Relaxed structures from a DFT study of interstitial Co in TiO2 (I41/amd)

They can include metastable forms and reference structures, such as a clean host or a free molecule. Learned potentials proposed many of the starting structures, and made any amorphous part.

A periodic cell (CoO48Ti24, charge +3, net moment 4 μB), relaxed in DD-RSH-CAM with forces of up to 0.22 eV/Å left:
73
Lattice="0 0 9.58 -7.5551 7.5551 0 -9.4438 -1.8888 4.79" pbc="T T T"
Ti -3.809 2.873 1.209
Ti -7.386 6.742 1.262
O -9.464 6.649 1.547
O -5.697 2.922 1.623
O -3.804 2.798 3.148
O -11.365 6.641 3.147
O -7.572 6.63 3.145
O -7.563 2.832 3.167
Ti -5.761 -0.924 3.636
Ti -9.425 2.821 3.595
Ti -5.677 2.825 3.59
Ti -9.492 6.616 3.618
O -5.708 0.944 4.021
O -1.905 0.934 4.011
O -9.466 0.954 4.036
O -13.196 4.727 4.026
O -9.443 4.727 4.043
O -5.648 4.728 4.027
O -9.47 6.613 5.542
O -9.365 -0.918 5.588
O -5.711 -0.943 5.558
O -13.193 2.838 5.554
O -5.65 2.841 5.564
O -9.453 2.852 5.574
Ti -13.196 4.732 5.928
Ti -5.597 4.71 5.95
Ti -9.449 0.997 6.026
Ti -5.681 0.961 5.995
Ti -1.934 0.964 5.991
Ti -9.42 4.725 5.967
O -11.345 0.919 6.412
O -7.554 0.987 6.438
O -3.795 0.953 6.418
O -15.074 4.663 6.397
O -11.341 4.711 6.44
O -7.548 4.7 6.438
O -5.661 0.862 7.962
O -9.457 0.978 7.964
O -1.913 0.977 7.958
O -9.448 4.692 8.038
O -13.283 4.789 7.979
O -5.603 4.758 7.962
Ti -11.353 0.9 8.35
Ti -11.529 4.6 8.322
Ti -7.361 4.598 8.314
Ti -7.549 0.912 8.376
Ti -3.794 0.979 8.375
Ti -15.161 4.719 8.448
O -7.61 -0.942 8.822
O -11.437 2.816 8.788
O -7.444 2.82 8.802
O -3.777 2.833 8.801
O -11.145 6.596 8.873
O -7.767 6.609 8.868
Co -9.456 5.67 9.583
O -11.336 0.943 10.34
O -11.146 4.733 10.297
O -7.768 4.744 10.292
O -7.582 0.952 10.365
O -3.914 0.965 10.363
O -15.161 4.724 10.351
Ti -7.667 -0.932 10.78
Ti -11.304 2.793 10.77
Ti -7.565 2.806 10.79
Ti -11.553 6.741 10.852
O -5.755 -0.973 11.203
O -9.486 -0.934 11.223
O -9.446 2.808 11.207
O -13.196 2.882 11.188
O -11.316 2.831 12.733
O -7.606 -0.986 12.767
Ti -9.499 -0.896 13.185
Ti -13.135 2.828 13.175

A periodic cell (CoO48Ti24, charge +2, net moment 1 μB), relaxed in DD-RSH-CAM with forces of up to 0.15 eV/Å left:
73
Lattice="0 0 9.58 -7.5551 7.5551 0 -9.4438 -1.8888 4.79" pbc="T T T"
Ti -3.749 2.854 1.188
Ti -7.456 6.698 1.19
O -9.446 6.529 1.542
O -5.643 2.82 1.617
O -7.564 2.785 3.134
O -11.327 6.644 3.136
O -7.561 6.64 3.132
O -3.777 2.827 3.157
Ti -5.685 -0.942 3.6
Ti -9.438 2.779 3.589
Ti -5.654 2.822 3.596
Ti -9.455 6.654 3.596
O -9.446 0.932 3.999
O -5.665 0.939 4.018
O -1.883 0.945 3.999
O -13.197 4.718 4.009
O -9.44 4.716 4.023
O -5.682 4.716 4.008
O -13.216 2.839 5.548
O -9.444 2.828 5.523
O -9.456 6.604 5.526
O -5.663 -0.952 5.553
O -9.442 -0.929 5.558
O -5.683 2.833 5.552
Ti -9.442 4.71 5.921
Ti -9.431 0.949 5.989
Ti -5.668 0.94 5.98
Ti -1.904 0.93 5.988
Ti -13.212 4.73 5.962
Ti -5.672 4.704 5.962
O -7.557 0.939 6.403
O -11.328 0.952 6.406
O -3.78 0.95 6.401
O -15.086 4.741 6.394
O -11.295 4.725 6.436
O -7.595 4.721 6.435
O -5.667 0.934 7.938
O -1.895 0.914 7.939
O -9.44 0.957 7.941
O -13.236 4.712 7.935
O -5.65 4.718 7.934
O -9.444 4.687 8.165
Ti -11.385 4.724 8.348
Ti -7.502 4.707 8.347
Ti -7.551 0.936 8.359
Ti -3.785 0.945 8.356
Ti -11.332 0.953 8.353
Ti -15.118 4.721 8.388
O -7.554 -0.951 8.804
O -11.379 2.825 8.814
O -7.495 2.826 8.815
O -3.772 2.829 8.802
O -11.377 6.607 8.814
O -7.516 6.607 8.813
O -11.343 0.92 10.347
O -7.557 0.923 10.347
O -3.785 0.958 10.346
O -15.126 4.709 10.339
O -11.37 4.721 10.383
Co -9.446 4.737 10.379
O -7.523 4.724 10.382
Ti -7.587 -0.974 10.767
Ti -11.425 2.739 10.765
Ti -7.453 2.733 10.77
Ti -11.445 6.704 10.772
O -9.444 2.906 11.111
O -9.453 -0.952 11.196
O -5.696 -0.931 11.198
O -13.245 2.812 11.183
O -7.558 -0.959 12.74
O -11.325 2.788 12.709
Ti -9.449 -0.964 13.142
Ti -13.214 2.825 13.176

A periodic cell (CoO48Ti24, charge +2, net moment 3 μB), relaxed in DD-RSH-CAM with forces of up to 0.18 eV/Å left:
73
Lattice="0 0 9.58 -7.5551 7.5551 0 -9.4438 -1.8888 4.79" pbc="T T T"
Ti -3.741 2.852 1.192
Ti -7.451 6.691 1.189
O -5.636 2.809 1.618
O -9.438 6.506 1.57
O -7.548 2.797 3.138
O -11.338 6.637 3.136
O -7.551 6.628 3.136
O -3.769 2.834 3.161
Ti -5.688 -0.939 3.605
Ti -9.429 2.787 3.583
Ti -5.651 2.821 3.6
Ti -9.454 6.645 3.582
O -9.445 0.942 3.997
O -5.661 0.94 4.021
O -1.88 0.936 3.996
O -13.201 4.718 4.012
O -9.442 4.716 4.031
O -5.675 4.717 4.012
O -9.44 2.829 5.532
O -9.455 6.604 5.533
O -9.443 -0.93 5.56
O -5.659 -0.95 5.552
O -13.215 2.836 5.55
O -5.683 2.831 5.552
Ti -9.439 4.713 5.929
Ti -5.666 0.942 5.982
Ti -1.905 0.915 5.988
Ti -9.425 0.954 5.985
Ti -13.212 4.731 5.956
Ti -5.682 4.705 5.957
O -7.552 0.941 6.404
O -3.779 0.947 6.405
O -11.324 0.951 6.408
O -15.084 4.747 6.393
O -11.302 4.72 6.433
O -7.585 4.718 6.427
O -5.663 0.932 7.942
O -1.893 0.914 7.939
O -9.437 0.951 7.936
O -13.243 4.71 7.932
O -5.646 4.722 7.934
O -9.437 4.717 8.149
Ti -11.419 4.725 8.338
Ti -7.479 4.711 8.347
Ti -11.325 0.949 8.355
Ti -7.55 0.942 8.359
Ti -3.781 0.941 8.358
Ti -15.131 4.726 8.394
O -7.558 -0.948 8.808
O -11.342 2.821 8.82
O -7.51 2.823 8.807
O -3.769 2.827 8.809
O -11.36 6.607 8.82
O -7.519 6.617 8.812
O -7.567 0.933 10.348
O -15.125 4.714 10.341
Co -9.496 4.715 10.276
O -11.338 0.915 10.35
O -3.775 0.955 10.352
O -11.435 4.714 10.363
O -7.485 4.72 10.352
Ti -7.597 -0.965 10.768
Ti -11.453 2.721 10.775
Ti -7.439 2.745 10.773
Ti -11.466 6.712 10.782
O -9.454 -0.953 11.199
O -5.703 -0.911 11.198
O -13.253 2.793 11.183
O -9.437 2.936 11.151
O -7.56 -0.957 12.74
O -11.336 2.793 12.712
Ti -9.448 -0.964 13.15
Ti -13.207 2.82 13.185

A periodic cell (CoO48Ti24, charge +4, net moment 1 μB), relaxed in DD-RSH-CAM with forces of up to 0.13 eV/Å left:
73
Lattice="0 0 9.58 -7.5551 7.5551 0 -9.4438 -1.8888 4.79" pbc="T T T"
Ti -3.734 2.865 1.187
Ti -7.444 6.721 1.173
O -9.438 6.479 1.506
O -5.633 2.843 1.603
O -7.561 2.747 3.123
O -11.324 6.683 3.117
O -7.575 6.671 3.112
O -3.773 2.859 3.154
Ti -5.696 -0.931 3.596
Ti -9.405 2.717 3.589
Ti -5.642 2.812 3.592
Ti -9.479 6.715 3.589
O -9.447 0.907 3.972
O -5.661 0.939 4.013
O -1.882 0.971 3.97
O -13.162 4.722 4.014
O -9.441 4.717 3.959
O -5.72 4.712 4.014
O -5.651 -0.957 5.55
O -9.448 -0.934 5.549
O -13.167 2.844 5.536
O -9.432 2.813 5.489
O -5.694 2.836 5.55
O -9.464 6.62 5.489
Ti -9.441 4.713 5.779
Ti -13.233 4.741 5.931
Ti -5.667 4.696 5.931
Ti -9.417 0.937 5.989
Ti -5.668 0.942 5.977
Ti -1.914 0.931 5.99
O -7.553 0.928 6.397
O -11.319 0.953 6.402
O -3.781 0.961 6.399
O -15.082 4.71 6.362
O -11.223 4.725 6.509
O -7.664 4.711 6.509
O -5.666 0.934 7.939
O -1.897 0.889 7.927
O -9.434 0.979 7.926
O -13.286 4.715 7.946
O -5.601 4.721 7.944
Ti -7.546 0.923 8.346
Ti -11.322 0.969 8.327
Ti -3.787 0.957 8.342
Ti -15.199 4.728 8.4
Ti -11.543 4.739 8.353
Ti -7.344 4.694 8.366
O -9.438 4.717 8.476
O -7.574 -0.95 8.796
O -7.51 2.848 8.814
O -3.757 2.829 8.794
O -11.348 2.862 8.819
O -11.372 6.583 8.823
O -7.534 6.574 8.813
O -11.33 0.918 10.34
O -7.562 0.917 10.341
O -3.776 0.97 10.344
O -15.173 4.703 10.328
O -7.618 4.714 10.447
O -11.28 4.72 10.467
Co -9.474 4.718 10.537
Ti -7.605 -0.978 10.762
Ti -11.46 2.691 10.758
Ti -7.42 2.701 10.772
Ti -11.483 6.754 10.777
O -13.254 2.831 11.149
O -9.431 2.958 11.087
O -9.459 -0.954 11.192
O -5.704 -0.95 11.181
O -7.558 -0.982 12.734
O -11.313 2.756 12.687
Ti -9.453 -0.981 13.122
Ti -13.137 2.817 13.191

A periodic cell (CoO48Ti24, charge +4, net moment 5 μB), relaxed in DD-RSH-CAM with forces of up to 0.21 eV/Å left:
73
Lattice="0 0 9.58 -7.5551 7.5551 0 -9.4438 -1.8888 4.79" pbc="T T T"
Ti -3.718 2.851 1.187
Ti -7.394 6.722 1.173
O -9.444 6.436 1.52
O -5.615 2.812 1.606
O -7.559 2.752 3.114
O -11.329 6.673 3.112
O -7.571 6.667 3.101
O -3.768 2.858 3.159
Ti -5.7 -0.931 3.599
Ti -9.408 2.72 3.59
Ti -5.637 2.809 3.598
Ti -9.482 6.715 3.591
O -9.449 0.912 3.971
O -5.662 0.938 4.016
O -1.883 0.967 3.97
O -13.158 4.721 4.012
O -9.44 4.717 3.966
O -5.723 4.712 4.013
O -5.638 -0.954 5.549
O -9.45 -0.935 5.547
O -13.163 2.839 5.537
O -9.432 2.816 5.49
O -5.707 2.833 5.549
O -9.467 6.621 5.491
Ti -9.443 4.716 5.781
Ti -13.195 4.74 5.926
Ti -5.697 4.695 5.926
Ti -9.415 0.938 5.987
Ti -5.668 0.941 5.982
Ti -1.919 0.941 5.987
O -11.313 0.948 6.401
O -7.553 0.923 6.397
O -3.783 0.968 6.399
O -15.059 4.735 6.359
O -11.228 4.724 6.514
O -7.662 4.712 6.516
O -5.668 0.935 7.943
O -1.9 0.896 7.924
O -9.433 0.973 7.924
O -13.289 4.711 7.946
O -5.599 4.724 7.946
Ti -7.549 0.919 8.349
Ti -11.317 0.968 8.334
Ti -3.786 0.959 8.348
Ti -15.193 4.729 8.401
Ti -11.557 4.74 8.384
Ti -7.328 4.694 8.389
O -9.444 4.718 8.496
O -7.572 -0.952 8.801
O -7.522 2.838 8.814
O -3.757 2.83 8.799
O -11.335 2.853 8.81
O -11.365 6.595 8.814
O -7.553 6.582 8.813
O -11.331 0.927 10.336
O -7.573 0.923 10.343
O -3.766 0.958 10.344
O -15.179 4.705 10.328
O -11.379 4.72 10.411
O -7.514 4.714 10.412
Co -9.446 4.719 10.524
Ti -7.617 -0.974 10.765
Ti -11.501 2.714 10.751
Ti -7.384 2.702 10.772
Ti -11.51 6.732 10.771
O -13.276 2.812 11.148
O -9.441 3.002 11.102
O -9.465 -0.947 11.191
O -5.722 -0.928 11.185
O -7.566 -0.986 12.74
O -11.317 2.765 12.679
Ti -9.461 -0.977 13.125
Ti -13.139 2.815 13.192

A periodic cell (CoO48Ti24, charge +5, net moment 2 μB), relaxed in DD-RSH-CAM with forces of up to 0.12 eV/Å left:
73
Lattice="0 0 9.58 -7.5551 7.5551 0 -9.4438 -1.8888 4.79" pbc="T T T"
Ti -3.717 2.877 1.186
Ti -7.392 6.749 1.173
O -9.45 6.417 1.464
O -5.622 2.841 1.599
O -7.578 2.734 3.103
O -11.312 6.698 3.105
O -7.585 6.68 3.091
O -3.773 2.865 3.156
Ti -5.705 -0.929 3.598
Ti -9.411 2.706 3.609
Ti -5.634 2.81 3.596
Ti -9.482 6.725 3.609
O -9.451 0.899 3.976
O -5.664 0.94 4.01
O -1.881 0.977 3.975
O -13.141 4.724 4.008
O -9.438 4.716 3.953
O -5.738 4.711 4.007
O -5.639 -0.953 5.547
O -13.154 2.848 5.531
O -9.43 2.814 5.485
O -5.704 2.835 5.547
O -9.47 6.618 5.486
O -9.461 -0.931 5.556
Ti -9.441 4.714 5.763
Ti -13.208 4.745 5.917
Ti -5.678 4.692 5.916
Ti -9.415 0.936 5.996
Ti -5.667 0.941 5.978
Ti -1.918 0.935 5.996
O -7.554 0.925 6.4
O -11.315 0.961 6.407
O -3.782 0.966 6.4
O -15.067 4.711 6.351
O -11.215 4.727 6.514
O -7.678 4.709 6.517
O -5.667 0.934 7.941
O -1.901 0.874 7.93
O -9.434 0.993 7.93
O -13.287 4.715 7.94
O -5.6 4.722 7.936
Ti -7.546 0.911 8.345
Ti -11.317 0.968 8.329
Ti -3.789 0.972 8.342
Ti -11.551 4.743 8.343
Ti -15.194 4.724 8.398
Ti -7.336 4.691 8.351
O -9.448 4.715 8.562
O -7.576 -0.955 8.795
O -3.756 2.835 8.793
O -11.356 2.871 8.829
O -7.505 2.851 8.828
O -11.383 6.58 8.835
O -7.532 6.564 8.825
O -11.32 0.916 10.344
O -7.571 0.906 10.346
O -3.768 0.98 10.347
O -15.19 4.7 10.322
O -11.291 4.722 10.493
Co -9.443 4.718 10.54
O -7.597 4.712 10.477
Ti -7.618 -0.995 10.763
Ti -3.955 -0.772 10.776
Ti -11.494 2.671 10.755
Ti -7.379 2.664 10.773
O -9.446 3.017 11.045
O -13.263 2.842 11.139
O -9.464 -0.96 11.197
O -5.712 -0.957 11.177
O -7.561 -0.991 12.736
O -11.304 2.748 12.673
Ti -9.462 -0.98 13.12
Ti -13.14 2.823 13.189

A periodic cell (CoO48Ti24, charge +5, net moment 4 μB), relaxed in DD-RSH-CAM with forces of up to 0.13 eV/Å left:
73
Lattice="0 0 9.58 -7.5551 7.5551 0 -9.4438 -1.8888 4.79" pbc="T T T"
Ti -3.728 2.886 1.183
Ti -7.408 6.777 1.178
O -9.448 6.523 1.452
O -5.63 2.853 1.598
O -7.573 2.726 3.109
O -11.316 6.705 3.108
O -7.581 6.684 3.096
O -3.774 2.867 3.15
Ti -5.7 -0.932 3.595
Ti -9.414 2.69 3.583
Ti -5.639 2.811 3.592
Ti -9.48 6.743 3.585
O -9.439 4.717 3.908
O -9.454 0.894 3.967
O -5.663 0.939 4.009
O -1.877 0.984 3.967
O -13.14 4.724 4.008
O -5.737 4.71 4.006
O -5.644 -0.955 5.547
O -9.433 2.819 5.469
O -5.701 2.836 5.547
O -13.159 2.852 5.529
O -9.468 6.616 5.471
O -9.443 -0.915 5.551
Ti -9.443 4.715 5.723
Ti -13.214 4.745 5.921
Ti -5.67 4.689 5.92
Ti -5.666 0.941 5.973
Ti -1.916 0.924 5.993
Ti -9.417 0.954 5.994
O -7.554 0.934 6.399
O -11.317 0.965 6.403
O -3.781 0.958 6.399
O -15.071 4.705 6.353
O -11.201 4.729 6.518
O -7.692 4.707 6.519
O -5.667 0.936 7.938
O -1.9 0.865 7.928
O -9.434 1.004 7.927
O -13.277 4.712 7.938
O -5.611 4.723 7.937
Ti -7.543 0.904 8.34
Ti -11.323 0.973 8.323
Ti -3.791 0.977 8.339
Ti -11.534 4.745 8.342
Ti -7.354 4.69 8.343
Ti -15.188 4.717 8.388
O -9.445 4.717 8.619
O -7.574 -0.959 8.787
O -3.757 2.837 8.786
O -11.364 2.879 8.839
O -7.498 2.86 8.842
O -11.391 6.573 8.843
O -7.523 6.555 8.839
O -11.339 0.905 10.34
O -7.552 0.89 10.341
O -3.786 0.99 10.342
O -15.187 4.693 10.319
O -11.215 4.723 10.546
O -7.673 4.713 10.542
Co -9.444 4.718 10.619
Ti -7.606 -1.009 10.761
Ti -3.942 -0.76 10.775
Ti -7.396 2.638 10.775
Ti -11.478 2.656 10.757
O -9.442 2.912 11.036
O -13.261 2.845 11.142
O -9.462 -0.964 11.193
O -5.707 -0.969 11.177
O -7.56 -0.994 12.731
O -11.308 2.746 12.676
Ti -9.456 -0.983 13.113
Ti -13.146 2.828 13.18

A periodic cell (CoO48Ti24, charge +5, net moment 4 μB), relaxed in HSE06 with forces of up to 0.14 eV/Å left:
73
Lattice="0 0 9.58 -7.5551 7.5551 0 -9.4438 -1.8888 4.79" pbc="T T T"
Ti -3.712 2.872 1.188
Ti -7.386 6.735 1.169
O -9.447 6.398 1.45
O -5.621 2.85 1.586
O -7.578 2.74 3.11
O -11.311 6.69 3.109
O -7.59 6.674 3.095
O -3.774 2.869 3.169
Ti -5.703 -0.93 3.599
Ti -9.408 2.708 3.619
Ti -5.635 2.809 3.597
Ti -9.486 6.725 3.619
O -9.451 0.899 3.968
O -5.663 0.939 4.001
O -1.878 0.979 3.968
O -13.129 4.724 4.003
O -9.438 4.717 3.955
O -5.746 4.709 4.003
O -13.145 2.846 5.542
O -9.432 2.81 5.502
O -9.474 6.625 5.503
O -5.634 -0.954 5.559
O -9.474 -0.938 5.567
O -5.713 2.834 5.558
Ti -9.442 4.715 5.769
Ti -13.19 4.744 5.923
Ti -5.694 4.69 5.922
Ti -9.413 0.929 6
Ti -5.667 0.94 5.981
Ti -1.92 0.946 6
O -15.062 4.697 6.339
O -7.553 0.917 6.391
O -11.313 0.959 6.401
O -3.783 0.979 6.393
O -11.222 4.727 6.5
O -7.671 4.71 6.503
O -1.902 0.876 7.941
O -9.432 0.988 7.94
O -5.667 0.932 7.954
O -13.29 4.711 7.96
O -5.6 4.724 7.958
Ti -7.547 0.91 8.349
Ti -11.315 0.975 8.334
Ti -3.789 0.971 8.348
Ti -11.54 4.746 8.345
Ti -7.348 4.688 8.349
Ti -15.2 4.723 8.4
O -9.446 4.716 8.551
O -7.575 -0.956 8.788
O -7.512 2.845 8.812
O -3.755 2.833 8.786
O -11.345 2.87 8.808
O -11.375 6.587 8.813
O -7.54 6.565 8.81
O -15.203 4.699 10.332
O -11.31 0.928 10.356
O -7.584 0.909 10.36
O -3.755 0.973 10.361
O -11.262 4.724 10.477
Co -9.445 4.72 10.516
O -7.625 4.71 10.476
Ti -11.501 2.698 10.746
Ti -7.623 -0.994 10.765
Ti -7.379 2.674 10.77
Ti -11.513 6.761 10.767
O -9.443 3.039 11.031
O -13.271 2.855 11.13
O -9.466 -0.954 11.191
O -5.716 -0.965 11.165
O -7.56 -0.999 12.75
O -11.299 2.754 12.674
Ti -9.464 -0.984 13.124
Ti -13.134 2.822 13.192

A periodic cell (CoO48Ti24, charge +4, net moment 5 μB), relaxed in HSE06 with forces of up to 0.12 eV/Å left:
73
Lattice="0 0 9.58 -7.5551 7.5551 0 -9.4438 -1.8888 4.79" pbc="T T T"
Ti -3.714 2.853 1.189
Ti -7.391 6.71 1.176
O -9.449 6.445 1.518
O -5.614 2.813 1.596
O -7.558 2.757 3.126
O -11.331 6.668 3.124
O -7.573 6.66 3.112
O -3.767 2.865 3.171
Ti -5.702 -0.931 3.6
Ti -9.407 2.718 3.595
Ti -5.635 2.809 3.599
Ti -9.485 6.715 3.596
O -9.449 0.909 3.964
O -5.661 0.939 4.006
O -1.88 0.969 3.963
O -13.146 4.723 4.005
O -9.438 4.717 3.961
O -5.732 4.711 4.005
O -13.159 2.84 5.547
O -9.432 2.811 5.506
O -9.47 6.624 5.507
O -5.63 -0.951 5.56
O -9.464 -0.94 5.557
O -5.717 2.832 5.559
Ti -9.443 4.716 5.783
Ti -13.181 4.74 5.927
Ti -5.709 4.695 5.925
Ti -9.414 0.933 5.989
Ti -5.667 0.941 5.984
Ti -1.919 0.945 5.988
O -15.056 4.732 6.35
O -7.552 0.919 6.389
O -11.312 0.952 6.394
O -3.783 0.977 6.39
O -11.235 4.724 6.492
O -7.656 4.714 6.493
O -1.902 0.893 7.935
O -9.432 0.971 7.936
O -5.667 0.933 7.954
O -13.285 4.706 7.957
O -5.603 4.728 7.956
Ti -11.314 0.972 8.339
Ti -7.55 0.917 8.352
Ti -3.785 0.962 8.351
Ti -15.192 4.728 8.402
Ti -11.546 4.743 8.378
Ti -7.341 4.691 8.381
O -9.445 4.718 8.469
O -7.569 -0.954 8.793
O -7.531 2.833 8.798
O -3.758 2.831 8.792
O -11.32 2.855 8.797
O -11.355 6.6 8.8
O -7.564 6.58 8.799
O -11.321 0.932 10.345
O -15.186 4.705 10.338
O -7.588 0.922 10.355
O -3.752 0.959 10.356
O -11.404 4.723 10.415
O -7.487 4.711 10.414
Co -9.445 4.719 10.5
Ti -7.622 -0.975 10.767
Ti -11.501 2.725 10.754
Ti -7.387 2.706 10.774
Ti -11.506 6.728 10.773
O -13.278 2.816 11.138
O -9.44 2.992 11.1
O -9.467 -0.948 11.184
O -5.723 -0.924 11.175
O -11.316 2.769 12.689
O -7.567 -0.995 12.751
Ti -9.466 -0.982 13.129
Ti -13.141 2.817 13.194

A periodic cell (CoO48Ti24, charge +4, net moment 1 μB), relaxed in HSE06 with forces of up to 0.17 eV/Å left:
73
Lattice="0 0 9.58 -7.5551 7.5551 0 -9.4438 -1.8888 4.79" pbc="T T T"
Ti -3.723 2.859 1.188
Ti -7.423 6.708 1.182
O -9.448 6.441 1.501
O -5.63 2.84 1.592
O -7.562 2.749 3.132
O -11.326 6.679 3.132
O -7.577 6.67 3.118
O -3.772 2.863 3.168
Ti -5.702 -0.932 3.598
Ti -9.406 2.721 3.595
Ti -5.636 2.811 3.596
Ti -9.485 6.712 3.595
O -9.447 0.909 3.964
O -5.662 0.939 4.002
O -1.883 0.968 3.963
O -13.14 4.723 4.007
O -9.438 4.716 3.965
O -5.736 4.712 4.006
O -13.162 2.843 5.546
O -9.433 2.812 5.508
O -9.468 6.621 5.509
O -5.642 -0.953 5.561
O -9.465 -0.94 5.557
O -5.705 2.834 5.559
Ti -9.441 4.715 5.781
Ti -13.193 4.738 5.926
Ti -5.696 4.697 5.925
Ti -9.417 0.932 5.989
Ti -5.667 0.941 5.981
Ti -1.916 0.943 5.989
O -7.554 0.924 6.388
O -11.318 0.958 6.394
O -3.781 0.971 6.389
O -15.075 4.708 6.351
O -11.24 4.726 6.49
O -7.65 4.712 6.491
O -1.9 0.89 7.937
O -9.434 0.974 7.938
O -5.666 0.933 7.951
O -13.286 4.707 7.96
O -5.602 4.728 7.959
Ti -11.316 0.976 8.339
Ti -7.549 0.922 8.351
Ti -3.786 0.958 8.35
Ti -15.193 4.729 8.4
Ti -11.543 4.742 8.363
Ti -7.344 4.692 8.369
O -9.442 4.717 8.493
O -7.568 -0.952 8.789
O -7.517 2.84 8.799
O -3.76 2.83 8.788
O -11.335 2.861 8.799
O -11.369 6.593 8.803
O -7.549 6.573 8.798
O -11.316 0.929 10.345
O -15.183 4.704 10.337
O -7.581 0.92 10.355
O -3.757 0.964 10.357
O -11.313 4.723 10.444
O -7.586 4.712 10.439
Co -9.461 4.718 10.452
Ti -7.612 -0.979 10.766
Ti -11.47 2.72 10.762
Ti -7.416 2.707 10.779
Ti -11.477 6.733 10.78
O -13.259 2.839 11.14
O -9.436 2.996 11.084
O -9.462 -0.953 11.184
O -5.706 -0.95 11.172
O -7.561 -0.993 12.748
O -11.311 2.758 12.697
Ti -9.462 -0.987 13.129
Ti -13.141 2.816 13.192

A periodic cell (CoO48Ti24, charge +3, net moment 4 μB), relaxed in HSE06 with forces of up to 0.23 eV/Å left:
73
Lattice="0 0 9.58 -7.5551 7.5551 0 -9.4438 -1.8888 4.79" pbc="T T T"
Ti -3.721 2.86 1.188
Ti -7.395 6.711 1.18
O -9.441 6.434 1.498
O -5.622 2.815 1.602
O -7.565 2.758 3.125
O -11.323 6.668 3.123
O -7.558 6.661 3.118
O -3.777 2.833 3.17
Ti -5.689 -0.939 3.607
Ti -9.431 2.736 3.579
Ti -5.648 2.818 3.604
Ti -9.462 6.696 3.581
O -9.452 0.917 3.972
O -5.661 0.939 4.012
O -1.876 0.961 3.971
O -13.162 4.72 4.004
O -9.437 4.716 3.968
O -5.716 4.712 4.003
O -9.441 2.816 5.501
O -9.464 6.62 5.502
O -5.631 -0.954 5.564
O -9.468 -0.93 5.575
O -13.186 2.845 5.555
O -5.718 2.834 5.563
Ti -9.443 4.715 5.801
Ti -9.421 0.945 5.992
Ti -5.667 0.941 5.983
Ti -1.913 0.932 5.991
Ti -13.171 4.735 5.961
Ti -5.718 4.7 5.961
O -7.556 0.925 6.39
O -11.319 0.967 6.399
O -3.78 0.97 6.391
O -15.051 4.737 6.368
O -11.234 4.722 6.467
O -7.657 4.719 6.466
O -5.667 0.933 7.945
O -1.898 0.887 7.942
O -9.434 0.979 7.943
O -13.24 4.707 7.946
O -5.648 4.724 7.943
Ti -11.327 0.976 8.348
Ti -7.548 0.931 8.357
Ti -3.787 0.948 8.354
Ti -15.133 4.72 8.397
Ti -11.415 4.737 8.376
O -9.442 4.716 8.425
Ti -7.477 4.695 8.379
O -7.552 -0.955 8.799
O -11.4 2.824 8.808
O -7.467 2.812 8.808
O -3.773 2.832 8.796
O -11.414 6.621 8.808
O -7.482 6.609 8.812
O -15.162 4.701 10.346
O -11.317 0.923 10.363
O -7.596 0.917 10.364
O -3.748 0.964 10.365
O -11.405 4.721 10.408
Co -9.445 4.72 10.377
O -7.485 4.714 10.407
Ti -7.614 -0.981 10.768
Ti -11.496 2.725 10.758
Ti -7.397 2.71 10.765
Ti -11.495 6.724 10.763
O -9.447 3.005 11.08
O -9.461 -0.963 11.19
O -5.715 -0.927 11.181
O -13.282 2.813 11.156
O -11.331 2.767 12.695
O -7.555 -0.963 12.751
Ti -9.453 -0.988 13.139
Ti -13.203 2.824 13.187

A periodic cell (CoO48Ti24, charge +3, net moment 2 μB), relaxed in HSE06 with forces of up to 0.16 eV/Å left:
73
Lattice="0 0 9.58 -7.5551 7.5551 0 -9.4438 -1.8888 4.79" pbc="T T T"
Ti -3.729 2.864 1.186
Ti -7.419 6.716 1.192
O -9.442 6.436 1.501
O -5.637 2.832 1.596
O -7.569 2.753 3.134
O -11.319 6.674 3.133
O -7.56 6.665 3.128
O -3.783 2.834 3.165
Ti -5.685 -0.941 3.603
Ti -9.432 2.737 3.585
Ti -5.653 2.821 3.6
Ti -9.462 6.695 3.586
O -9.45 0.915 3.969
O -5.661 0.939 4.008
O -1.878 0.962 3.967
O -13.16 4.721 4.004
O -9.437 4.716 3.968
O -5.716 4.712 4.003
O -9.439 2.815 5.507
O -9.465 6.619 5.507
O -5.636 -0.954 5.564
O -9.474 -0.929 5.572
O -13.189 2.846 5.551
O -5.712 2.834 5.562
Ti -9.442 4.715 5.794
Ti -9.423 0.947 5.991
Ti -5.667 0.94 5.981
Ti -1.911 0.93 5.99
Ti -13.179 4.734 5.96
Ti -5.709 4.701 5.96
O -7.557 0.924 6.388
O -11.324 0.973 6.397
O -3.779 0.971 6.388
O -15.066 4.72 6.365
O -11.238 4.723 6.462
O -7.653 4.718 6.461
O -5.667 0.933 7.943
O -1.896 0.885 7.941
O -9.437 0.98 7.942
O -13.236 4.709 7.947
O -5.651 4.724 7.944
Ti -11.331 0.98 8.346
Ti -7.549 0.932 8.355
Ti -3.786 0.947 8.352
Ti -15.133 4.718 8.392
Ti -11.404 4.738 8.365
O -9.443 4.717 8.422
Ti -7.488 4.694 8.367
O -7.55 -0.955 8.794
O -11.401 2.829 8.815
O -7.469 2.817 8.812
O -3.776 2.833 8.792
O -11.413 6.617 8.813
O -7.483 6.604 8.818
O -15.159 4.701 10.342
O -11.311 0.92 10.36
O -7.596 0.913 10.363
O -3.746 0.967 10.364
O -11.297 4.721 10.425
Co -9.447 4.719 10.37
O -7.594 4.713 10.424
Ti -7.606 -0.986 10.765
Ti -11.471 2.719 10.77
Ti -7.422 2.705 10.775
Ti -11.469 6.73 10.774
O -9.447 3.001 11.084
O -9.456 -0.969 11.187
O -5.699 -0.945 11.175
O -13.267 2.83 11.153
O -7.55 -0.964 12.747
O -11.328 2.763 12.706
Ti -9.449 -0.992 13.136
Ti -13.203 2.826 13.183
